DFT results

Within r²SCAN0, Y3ScO6 (R3) is found to have a theoretical maximum bandgap in the neighbourhood of the Fermi energy of 7.330 eV and a theoretical gap between the highest occupied and lowest unoccupied levels of 7.330 eV.

Within DFT (PBE), Rb replacing K (8-fold site) in K$_3$TaO$_8$ (potassium tantalum oxide) (I$\bar{4}$2m, No. 121) (1 of 6 replaced) is found to have a theoretical maximum bandgap in the neighbourhood of the Fermi energy of 2.954 eV and a theoretical gap between the highest occupied and lowest unoccupied levels of 2.954 eV.

A V_O^0 center (6-fold site) in Na6MgO4 (P6_3mc) (44-atom supercell) was studied in PBE0@PBE, where its theoretical maximum bandgap in the neighbourhood of the Fermi energy equals 2.234 eV and its theoretical gap between the highest occupied and lowest unoccupied levels equals 1.625 eV.

A V_F^0 center in CaF2 (Fm-3m) (48-atom supercell) was studied in PBE0@PBE, where its theoretical maximum bandgap in the neighbourhood of the Fermi energy equals 7.078 eV, its theoretical gap between the highest occupied and lowest unoccupied levels equals 2.349 eV, its M_tot per cell equals 1 μ_B and its largest atomic spin magnetic moment equals 0.028 μ_B. In the lab, undoped CaF2 (Fm-3m) shows a band gap of 12.0 eV (approximate value).

Within LAK, a Ta_Nb center (3-fold site) in ordered K0.5Li0.5NbO3 (P1) (on 1 of 6 sublattice sites) is found to have a theoretical maximum bandgap in the neighbourhood of the Fermi energy of 4.534 eV and a theoretical gap between the highest occupied and lowest unoccupied levels of 4.534 eV.

Within DFT (PBE), a Zn_In center (site 2 of 2) in InGaAlN3 (Cm) (on 1 of 4 sublattice sites) is found to have a theoretical maximum bandgap in the neighbourhood of the Fermi energy of 1.051 eV and a theoretical gap between the highest occupied and lowest unoccupied levels of 0.000 eV.

Pb substituting for Al (6-fold site) in Al2O3 (R3m) (1 in 14) was studied in hybrid DFT (HSE06), where its theoretical maximum bandgap in the neighbourhood of the Fermi energy equals 2.361 eV, its theoretical gap between the highest occupied and lowest unoccupied levels equals 0.940 eV, its M_tot per cell equals 1 μ_B and its largest atomic spin magnetic moment equals 0.185 μ_B. In experiments on undoped Al2O3 (R-3c), the band gap is 8.8 eV.

Within PBE+D3, an ultrathin sheet of ordered Bi2S0.5Se2.5 is found to have a theoretical maximum bandgap in the neighbourhood of the Fermi energy of 0.930 eV and a theoretical gap between the highest occupied and lowest unoccupied levels of 0.930 eV.

Within revPBE, a Co_Ga center (site 2 of 2) in defect chalcopyrite ZnGa2S4 (I-4) (on 1 of 10 sublattice sites) is found to have a theoretical maximum bandgap in the neighbourhood of the Fermi energy of 1.207 eV and a theoretical gap between the highest occupied and lowest unoccupied levels of 0.000 eV.

Within B3LYP, a Se_S center in laurite (RuS2) (on 1 of 32 sublattice sites) is found to have a theoretical maximum bandgap in the neighbourhood of the Fermi energy of 2.133 eV and a theoretical gap between the highest occupied and lowest unoccupied levels of 2.133 eV. When undoped RuS2 (Pa-3) is measured, the band gap is 1.4 eV.

Within PBE0@PBE, a H_F center in rutile MgF2 (on 1 of 16 sublattice sites) is found to have a theoretical maximum bandgap in the neighbourhood of the Fermi energy of 8.345 eV and a theoretical gap between the highest occupied and lowest unoccupied levels of 8.345 eV. In the lab, undoped MgF2 (P42/mnm) shows an optical gap of 11.8 eV (single crystal, approximate one-photon absorption edge).

SrH2 (Fm-3m) was studied in DFT (PBEsol), where its theoretical maximum bandgap in the neighbourhood of the Fermi energy equals 0.547 eV and its theoretical gap between the highest occupied and lowest unoccupied levels equals 0.547 eV.

A Bi_Sn center in PbSnSeTe (R3m) (on 1 of 7 sublattice sites) was studied in DFT (r2SCAN) (remark: doubtful: the cells may differ in a second way, such as a distortion that only some of them made, so their differences needn't come from the stated change), where its theoretical maximum bandgap in the neighbourhood of the Fermi energy equals 0.492 eV.

Sb substituting for Ge in Cd2Zn2SiGeS8 (C2/m) (1 in 4) was studied in DFT (PBE) (remark: doubtful: the moment doesn't fit the electron count, so bands are partly filled on this k-mesh), where its theoretical maximum bandgap in the neighbourhood of the Fermi energy equals 0.303 eV and its theoretical gap between the highest occupied and lowest unoccupied levels equals 0.000 eV.

Sn substituting for Mg in akimotoite (MgSiO3) (R-3) (1 in 14) was studied in HSE06@PBE, where its theoretical maximum bandgap in the neighbourhood of the Fermi energy equals 4.617 eV and its theoretical gap between the highest occupied and lowest unoccupied levels equals 4.617 eV. When undoped MgSiO3 (enstatite, Pbca) is measured, the band gap is 8.8 eV (300 K, normal-incidence specular reflectance).

A V_Se^0 center (site 2 of 3) in Al2Se3 (Cc) (30-atom supercell) was studied in rSCAN, where its theoretical maximum bandgap in the neighbourhood of the Fermi energy equals 1.887 eV and its theoretical gap between the highest occupied and lowest unoccupied levels equals 1.887 eV. Experimentally, undoped Al2Se3 (Cc) has a band gap of 3.1 eV.